Computed values

* ordered NiGe0.5Si0.5 (space group Pmc21), -1.5% uniaxial strain along [010]: PBE density of states within about 0.2 eV of the Fermi level 0.286 states/eV per atom, energy relative to the unstrained cell 1.058 meV/atom, uniaxial stress, positive in tension -1.834 GPa
* HfMoN2 (space group P-3m1), +1.5% uniaxial strain along [1-100]: SCAN density of states within about 0.2 eV of the Fermi level 0.322 states/eV per atom
* Li2Se2V (space group P-4m2), spins ferromagnetic: PBEsol lattice constant a 4.161 Å, lattice constant c 5.924 Å, density 3.606 g/cm³, mean distance to the nearest neighbour 2.525 Å
* Sc (space group P6/mmm): MACE-MPA-0 (machine-learned potential) shear modulus (Hill average) 25.84 GPa, Young's modulus (Hill average) 66.01 GPa, energy relative to the hcp structure 55.22 meV/atom, Poisson's ratio (Hill average) 0.277, longitudinal speed of sound in a polycrystal 5.211 km/s, transverse speed of sound in a polycrystal 2.892 km/s; vs experiment: Sc (P63/mmc): shear modulus = 29.1 GPa (CRC handbook value), longitudinal speed of sound = 5.57 km/s (polycrystal, transducer transit time), transverse speed of sound = 3.07 km/s (polycrystal, transducer transit time); Sc (hexagonal, P63/mmc): Young's modulus = 74.4 GPa; Sc (α, P63/mmc): Poisson's ratio = 0.279
* CoFe2Mn (space group C2/m), +3.38% shear strain between [100] and [010]: LDA net magnetic moment 0.00 μB/atom
* demicheleite-(Br) (BiBrS), +3.6% uniaxial strain along [010], other dimensions held: LDA (remark: doubtful) hole mass (harmonic mean over directions) 1.419 m_e
* Ag3KSe2 (space group C2/m), +3% biaxial strain in the (010) plane, other dimensions held: PET-OMAD-S (machine-learned potential) energy relative to the unstrained cell 8.453 meV/atom, mean in-plane stress, positive in tension 1.788 GPa
* L12 NiPt3: PBE (remark: not the ground state) volume 14.5 Å³/atom
* LaTiFe4Si4 (space group C2/m): PBEsol net magnetic moment 0.04 μB/atom
* ordered AlP0.5As0.5 (space group R3m), +1.2% biaxial strain in the (0001) plane: PBEsol strain normal to the (0001) plane -0.646 %
* wurtzite CdTe (space group P63mc): LDA shear modulus (Hill average) 14.78 GPa, Young's modulus (Hill average) 40.05 GPa, elastic constant C11 66.93 GPa, elastic constant C12 38.39 GPa, elastic constant C13 31.43 GPa; vs experiment: CdTe (F-43m): shear modulus = 14.2 GPa; CdTe (zincblende, F-43m): Young's modulus = 37 GPa
* ordered W0.5Mo0.5SeTe (space group P3m1): PBE (remark: doubtful: it includes the strain energy of another functional's geometry) formation energy -0.31 eV/atom
* cubic BaHfS3: PBEsol longitudinal speed of sound in a polycrystal 5.059 km/s, transverse speed of sound in a polycrystal 2.846 km/s, elastic Debye temperature 325.4 K
* CuPt-type In0.5Ga0.5As: PBE0 calculated band gap 1.04 eV; vs experiment: In0.5Ga0.5As (alloy, F-43m): band gap = 0.72 eV (polycrystal, 300 K, direct, n = 5e16 to 2.5e18 cm-3, photoconductivity)
* oP10-B4Cr: WC density of states within about 0.2 eV of the Fermi level 0.087 states/eV per atom
* Cu2Mg (space group I4/mmm), -1.5% uniaxial strain along [100]: PBE (remark: doubtful) energy relative to the unstrained cell -0.634 meV/atom
* BaCaO4V (space group I4mm): PBEsol net magnetic moment 0.12 μB/atom
* L10 AuCu (space group P4/mmm): LDA volume 13.8 Å³/atom; vs experiment: volume = 14.39 Å³/atom (diffraction)
* PdNiGe2 (space group P21/m), +3% biaxial strain in the (010) plane, other dimensions held: PBEsol mean distance to the nearest neighbour 2.423 Å, shortest distance from Ge to its first shell of neighbours 2.361 Å, longest distance from Ge to its first shell of neighbours 2.852 Å
* FeTe2Zn (space group P-4m2), +1.2% uniaxial strain along [110]: rev-vdW-DF2 mean transverse strain -0.390 %
* C2Ge2HfSi3 (space group P3m1): LDA formation energy 0.05 eV/atom
* ilmenite-type GeMnO3 (space group R-3): PBEsol (remark: not the ground state) largest spin moment on one atom 4.439 μB; vs experiment: ordered moment = 4.6 μB (for Mn, 4.2 K, time-of-flight neutron powder diffraction)
* MgO3Sn2 (space group P4/nmm), -2.25% biaxial strain in the (001) plane, other dimensions held: rev-vdW-DF2 energy relative to the unstrained cell 13.28 meV/atom, mean in-plane stress, positive in tension -5.293 GPa
* FeLaTe3 (space group Pm-3m): AM05 density of states within about 0.2 eV of the Fermi level 1.398 states/eV per atom, spin polarisation near the Fermi level -66.24 %, largest spin moment on one atom 2.469 μB